Q: What does DFT (r2SCAN) give for LiAlC [R-3m]?
A: The r2SCAN electronic dielectric constant is 6.47.

Q: What does DFT (r2SCAN) give for sodium trithiocarbonate (Na₂CS₃) [C2/c, monoclinic]?
A: The r2SCAN electronic dielectric constant is 3.77.

Task: estimate the DFT (r2SCAN) result for Na₆SeS₅ [P31m, trigonal].
Answer: r2SCAN electronic dielectric constant 3.69

Task: estimate the DFT (r2SCAN) result for Na₄CuSc₂In₃ZrS₁₂ [C2/m, monoclinic].
Answer: r2SCAN electronic dielectric constant 6.67

Q: What does DFT (r2SCAN) give for WAlCN [P63mc]?
A: The r2SCAN electronic dielectric constant is 12.82.

Task: estimate the DFT (r2SCAN) result for Li2CeCl6 [P42/mnm].
Answer: r2SCAN electronic dielectric constant 3.52

Task: estimate the DFT (r2SCAN) result for Cd₂In₂Te₅ [C2, monoclinic].
Answer: r2SCAN electronic dielectric constant 8.33

Q: What does DFT (r2SCAN) give for La₂Pt₂O₅ [P4₂/m, tetragonal]?
A: The r2SCAN electronic dielectric constant is 6.58.

Task: estimate the DFT (r2SCAN) result for Ba4BiAuGa6Se10S6 [Pm].
Answer: r2SCAN electronic dielectric constant 6.41

Q: What does DFT (r2SCAN) give for Ca₂Al₆O₁₁ [P4₂/mnm, tetragonal]?
A: The r2SCAN electronic dielectric constant is 3.24.

Q: What does DFT (r2SCAN) give for GeSiSe3 [P21/c]?
A: The r2SCAN electronic dielectric constant is 7.68.

Task: estimate the DFT (r2SCAN) result for ordered MgTe₀.₂Se₀.₆S₀.₂ [P1, triclinic].
Answer: r2SCAN electronic dielectric constant 4.35

Q: What does DFT (r2SCAN) give for Sr₂MgAlB₃O₉ [P6₃/m, hexagonal]?
A: The r2SCAN electronic dielectric constant is 3.00.

Task: estimate the DFT (r2SCAN) result for beta-yttrium disilicate [C2/m, monoclinic].
Answer: r2SCAN electronic dielectric constant 3.06

Q: What does DFT (r2SCAN) give for YInAl₂O₆ [Pmc2₁, orthorhombic]?
A: The r2SCAN electronic dielectric constant is 3.93.

Q: What does DFT (r2SCAN) give for CsK2VSe4 [Pnma]?
A: The r2SCAN electronic dielectric constant is 4.55.

Task: estimate the DFT (r2SCAN) result for Hf₃GeO₈ [P4̄3m, cubic].
Answer: r2SCAN electronic dielectric constant 4.58

Q: What does DFT (r2SCAN) give for anti-bixbyite magnesium nitride?
A: The r2SCAN electronic dielectric constant is 4.87.

Q: What does DFT (r2SCAN) give for alpha-aluminum arsenate?
A: The r2SCAN electronic dielectric constant is 2.56.

Q: What does DFT (r2SCAN) give for CaMg₉Si₁₀As₂₀ [I4̄, tetragonal]?
A: The r2SCAN electronic dielectric constant is 8.71.

Task: estimate the DFT (r2SCAN) result for BaZrGe3O9 [P-6c2].
Answer: r2SCAN electronic dielectric constant 3.11

Task: estimate the DFT (r2SCAN) result for Cu₃Cd₂Al₃Te₆Se₂ [P2, monoclinic].
Answer: r2SCAN electronic dielectric constant 8.11

Task: estimate the DFT (r2SCAN) result for Al₂Si₂O₇ [C2/m, monoclinic].
Answer: r2SCAN electronic dielectric constant 2.89

Task: estimate the DFT (r2SCAN) result for InCrNbO₇ [P1̄, triclinic].
Answer: r2SCAN electronic dielectric constant 3.58

Task: estimate the DFT (r2SCAN) result for ZnBeTe₂ [I4̄2d, tetragonal].
Answer: r2SCAN electronic dielectric constant 7.39

Q: What does DFT (r2SCAN) give for spinel germanium nitride?
A: The r2SCAN electronic dielectric constant is 6.36.

Q: What does DFT (r2SCAN) give for MnHfO4(AsO4) [P21/m]?
A: The r2SCAN electronic dielectric constant is 3.26.

Task: estimate the DFT (r2SCAN) result for Rb₂HfO₂F₂ [I4/mmm, tetragonal].
Answer: r2SCAN electronic dielectric constant 2.85

Experiment gives Al0.8In0.2N (alloy, P63mc) an electronic permittivity of 4.8 (film, along c, 300 K, spectroscopic ellipsometry).
Task: estimate the DFT (r2SCAN) result for InAl4N5 [I-4].
Answer: r2SCAN electronic dielectric constant 4.75

Task: estimate the DFT (r2SCAN) result for T2-MgAl2C2 [P-3m1].
Answer: r2SCAN electronic dielectric constant 7.26

Q: What does DFT (r2SCAN) give for TlGa₁₁As₁₂ [P3m1, trigonal]?
A: The r2SCAN electronic dielectric constant is 12.60.

Q: What does DFT (r2SCAN) give for Cu₂BeSiSe₂S₂ [Pc, monoclinic]?
A: The r2SCAN electronic dielectric constant is 7.04.